Crystal & Symmetry & Theory & Remark & Result & experiment \\
\hline
NaCl-type TbN & - & AM05 & - & lattice constant a 4.888 Å & a = 4.933 Å (NaCl type) \\
CoPS3 & C2/m & revPBE+D3 & in its own antiferromagnetic order & net moment 0.0 μB/atom & - \\
KEuGeS4 & P2_1 & r2SCAN+D4 & the same as without the splitting, since it is a metal in r²SCAN+D4 & highest phonon at Γ with LO-TO splitting 407 cm⁻¹ & - \\
Heusler Ru2MnSi & Fm-3m & DFT (PBEsol) & - & spin moment of Mn 2.85 μB & - \\
Ba & Im-3m & B3LYP & - & elastic constant C33 11.0 GPa; elastic constant C44 9.8 GPa; elastic constant C66 9.8 GPa & C44 9.5 GPa (single crystal) \\
Na2O2 & P-62m & r2SCAN+rVV10 & - & volume 12 Å³/atom & volume 12.48 Å³/atom (diffraction) \\
K2Mo3O10 & C2/c & revPBE & it relaxed far from the starting structure & volume 20 Å³/atom & volume 16.02 Å³/atom (diffraction) \\
gamma-Si3N4 & Fd-3m & SCAN & - & lattice constant a 7.721 Å & a = 7.738 Å (cubic spinel (gamma), powder, quoted from earlier experiment) \\
NaCl-type NaI & - & B3LYP & - & electronic permittivity 3.04 & electronic permittivity 2.93 (square of refractive index) \\
C14 TiCr2 & - & revPBE+D3 & - & volume 13 Å³/atom & volume 14.05 Å³/atom (diffraction) \\
AlB2-type TiB2 & - & revPBE & - & elastic constant C33 433 GPa; elastic constant C44 248 GPa; elastic constant C66 283 GPa & C33 432 GPa (single crystal, dynamic resonance), C44 262.6 GPa (single crystal, 300 K), C66 302.7 GPa (resonant ultrasound spectroscopy) \\
C40 TaSi2 & P6422 & revPBE+D3 & - & lattice constant a 4.713 Å; lattice constant c 6.510 Å & a = 4.773, c = 6.552 Å (CrSi2 type) \\
Bi2ZnB2O7 & Pba2 & DFT (PBEsol) & - & energy of formation -1.9 eV/atom & - \\
Sc5Si3 & P6_3/mcm & revTPSS & - & energy of formation -0.9 eV/atom & formation enthalpy -719.1 kJ/mol (solute-solvent drop calorimetry at 1473 K) \\
NiNb2O6 & Pbcn & optB86b-vdW & - & volume 11 Å³/atom & volume 11.09 Å³/atom (diffraction) \\
2H-SnS2 & P-3m1 & DFT (PBEsol) & - & computed least direct gap 1.79 eV & smallest direct gap 2.88 eV (CdI2 type (C6), direct transition, optical absorption) \\